Computed values

Formula, Symmetry, Case, expt., Theory, Remark, Result
alpha-elemental nitrogen, Pa-3, -, -, HSE06+D3(BJ), doubtful, hole mass (harmonic mean over directions) 8.545 m_e
Ta4W5, C2/m, -, -, DFT-r2SCAN, -, mean distance from the Ta site to its 8 nearest neighbours 2.813 Å
C14H22Cl2Cu2N4O2, P-1, -, -, PET-OMat-S+D3(BJ) (machine-learned potential), without LO-TO splitting, highest zone-center phonon frequency 3210 cm-1
L12 FePt3, -, ε_biax = +0.8% in the (001) plane, -, DFT (LDA), not the ground state, theoretical band gap 0.00 eV
Sr4CaZn, P4/mmm, ε_biax = -3.6% in the (001) plane, -, PET-MAD-S 1.6 (machine-learned potential), -, volume 42.2 Å³/atom
Ba2Zr2O5, P4/mmm, -, -, SCAN, -, volume 16.2 Å³/atom
ScZrTaO6, P4_2nm, strained +1.5% in shear between [001] and [110], -, DFT-r2SCAN, -, mean electron effective mass 1.49 m_e
Fe2Co9Pd, P3m1, -1% uniaxial deformation along [0001], -, MACE-MPA-0 (machine-learned potential), -, volume 11.6 Å³/atom
RbKBrI, P4/mmm, -1.6% biaxial strain in the (110) plane, -, DFT-PBEsol, -, lowest optical phonon at the zone centre (negative if imaginary) 24.91 cm⁻¹; mean electronic relative permittivity 2.792; long-wavelength refractive index (mean over directions) 1.671
Fe3In4, C2/m, P = 12 GPa, -, DFT-r2SCAN, -, density of states within about 0.4 eV of the Fermi level 0.567 states/eV per atom; largest spin moment on one atom 2.377 μB
MgSnSeTe, P63mc, on the lattice of CdSnSeTe, -, r²SCAN+rVV10, -, hole mass (harmonic mean over directions) 0.459 m_e
Cd2TlAlCl4, Cm, -, -, rSCAN, doubtful: it includes the strain energy of another functional's geometry, formation energy -1.08 eV/atom
ordered ReAl0.5Ga0.5Si, I-4m2, -, -, DFT-HSE06, -, density 10.83 g/cm³; mean distance to the nearest neighbour 2.556 Å; lattice constant a 6.336 Å; lattice constant c 16.05 Å
kesterite Ag2ZnSiS4, -, ε_biax = -1.5% in the (001) plane, "unstrained Ag2ZnSiS4 (monoclinic, Pc): density 4.366 g/cm³ (calculated from X-ray cell)", DFT-HSE06, -, lattice constant a 5.628 Å; lattice constant c 10.52 Å; density 4.362 g/cm³; mean distance to the nearest neighbour 2.263 Å; shortest distance from Zn to its first shell of neighbours 2.347 Å; longest distance from Zn to its first shell of neighbours 2.347 Å
L12 PtNi3, Pm-3m, -, -, DFT (LDA), -, volume 11.3 Å³/atom
C3Si, Pmma, -, -, MACE-MPA-0 (machine-learned potential), doubtful: it relaxed to a cell whose proportions differ from the given one's by over 8%, volume 8.1 Å³/atom
Ag6AsPO8, R3, -4.5% biaxial strain in the (10-10) plane, -, DFT-HSE06, -, theoretical smallest direct gap 1.655 eV
W2NiPt, I4/mmm, -, -, DFT-r2SCAN, -, formation energy -0.02 eV/atom
C12H12Cl4N2Pt, P-1, -, "volume 11.68 Å³/atom (173 K, diffraction)", rVV10, -, volume 11.6 Å³/atom
Y2TiIr3, P4/mmm, -, -, DFT-r2SCAN, -, formation energy -0.90 eV/atom
Ba2PBr, R-3m, -, -, PBEsol+D3(BJ), -, formation energy -1.86 eV/atom
SrBa2YTe4, P2/m, -, -, DFT-r2SCAN, -, mean distance from the Ba site to its 6 nearest neighbours 3.480 Å
Mn2CoSn3, Cmmm, -, -, PET-OMat-S (machine-learned potential), -, bulk modulus 79 GPa
Zr2CoNiSb2, P-4m2, -, -, DFT-r2SCAN, -, elastic constant C33 264.4 GPa; elastic constant C44 65.91 GPa; Poisson's ratio (Hill average) 0.269; longitudinal speed of sound in a polycrystal 5.481 km/s; transverse speed of sound in a polycrystal 3.081 km/s; elastic Debye temperature 383.7 K
Cs2Hg2S3, C2/m, -, -, DFT-r2SCAN, -, mean electron effective mass 0.28 m_e
C20H17N3O3, P1, P = 0.5 GPa, -, rVV10, -, longest distance from C to its first shell of neighbours 1.510 Å; change in volume -3.338 %
V2Pd3Pt3, Pmmm, -, -, AM05, doubtful: it includes the strain energy of another functional's geometry, formation energy -0.37 eV/atom
ThBi, P6_3/mmc, -, -, r²SCAN+SOC, -, formation energy -0.67 eV/atom
La2TaN3O, Immm, -, -, HISS, doubtful, mean electron effective mass 0.30 m_e
TiAlBr6, R-3, -, -, PET-OMat-S (machine-learned potential), -, formation energy -1.18 eV/atom
SbS2H, R3m, -, -, DFT-r2SCAN, doubtful: it includes the strain energy of another functional's geometry, formation energy 0.49 eV/atom
ZnHgSeTe, Pmm2, -, -, DFT-PBEsol, -, volume 28.3 Å³/atom